HfTaS2Se2 [P2/m] by rVV10 => cell volume per atom 22.7 Å3/atom
Sn4PbSe5 [I4/m], at 2 GPa by DFT (LDA) => cell volume per atom 25.2 Å3/atom
RhPdZn2 [P4/mmm] by PET-OMAD-S (machine-learned potential) => cell volume per atom 13.3 Å3/atom
Li2GeSe3 [Imm2] by DFT-PBEsol => cell volume per atom 23.1 Å3/atom
Pt3Pd6TlCd2 [C2/m] by DFT-HSE06 => cell volume per atom 16.2 Å3/atom
MgSc2Ag [Fm-3m] by DFT-r2SCAN => cell volume per atom 21.3 Å3/atom
bcc Mo, under uniaxial strain of +3% in the [001] direction by DFT-r2SCAN => cell volume per atom 15.9 Å3/atom [experiment: unstrained Mo (Im-3m): volume 15.57 Å³/atom (diffraction)]
LiIrNiGa [Imm2] by DFT-PBEsol => cell volume per atom 12.0 Å3/atom
Y2Zr2Ir4AlGa [C222] by mBEEF => cell volume per atom 19.5 Å3/atom
CoPtW2P4 [P-3m1] by SevenNet-0 (machine-learned potential) (remark: doubtful: it relaxed to a cell whose proportions differ from the given one's by over 8%) => cell volume per atom 14.6 Å3/atom
CdZn5Se6 [P3m1] by PET-MAD-S 1.6 (machine-learned potential) => cell volume per atom 23.7 Å3/atom
V4InGaC2 [P-6m2] by DFT-PBEsol => cell volume per atom 12.3 Å3/atom
Cs2Pd2PtSe4 [Fmmm], +1.5% biaxial strain in the (010) plane by DFT-r2SCAN => cell volume per atom 30.2 Å3/atom
RhCu [P4/nmm] by PET-OMAD-S (machine-learned potential) => cell volume per atom 12.6 Å3/atom
TiVN [P4/mmm] by DFT-PBEsol => cell volume per atom 11.2 Å3/atom
KAlS2 [Ama2] by DFT (LDA) => cell volume per atom 26.7 Å3/atom
ZrTiO4 [C2], +3% biaxial strain in the (001) plane by DFT-PBEsol => cell volume per atom 13.1 Å3/atom
Ba4Ge3O10 [I4/mmm] by rigid-ion Morse (force field) => cell volume per atom 13.1 Å3/atom
SrLa2AlC [P4/mmm] by DFT-PBEsol => cell volume per atom 27.6 Å3/atom
Zr2NiSi [P21/m] by DFT-PBEsol => cell volume per atom 17.0 Å3/atom
3C-SiC [F-43m], +1% biaxial strain in the (111) plane by MACE-MPA-0 (machine-learned potential) => cell volume per atom 10.7 Å3/atom [experiment: unstrained SiC (F-43m): volume 10.35 Å³/atom (diffraction)]
Y4Rh3Pd [P4/mmm] by DFT (LDA) => cell volume per atom 19.1 Å3/atom
Te2SeSO8 [Cm] by PET-OMAD-S (machine-learned potential) => cell volume per atom 15.2 Å3/atom
Hf2ZrTi3N6 [C2/m], under uniaxial strain of -1.6% in the [100] direction by PET-MAD-S 1.6 (machine-learned potential) => cell volume per atom 10.6 Å3/atom
ScBi3S6 [R-3] by DFT (LDA) => cell volume per atom 25.3 Å3/atom
Mo3GeSi2 [P4/mmm] by PET-MAD-S 1.6 (machine-learned potential) => cell volume per atom 14.2 Å3/atom
InSnSb [P3m1], under uniaxial strain of +0.75% in the [0001] direction by rev-vdW-DF2 => cell volume per atom 29.9 Å3/atom
KNa2Au3Sb2 [R-3m] by PBEsol+D3 => cell volume per atom 24.8 Å3/atom
Cu2ZnY2Se5 [Cm] by DFT-r2SCAN => cell volume per atom 24.8 Å3/atom
BaCu2 [Fd-3m] by DFT-r2SCAN => cell volume per atom 21.0 Å3/atom
VMoS4 [Amm2] by optB88-vdW => cell volume per atom 17.8 Å3/atom
SrPdBr6 [R-3m] by PET-MAD-S 1.6+D3(BJ) (machine-learned potential) (remark: doubtful: it relaxed to a cell whose proportions differ from the given one's by over 8%) => cell volume per atom 30.8 Å3/atom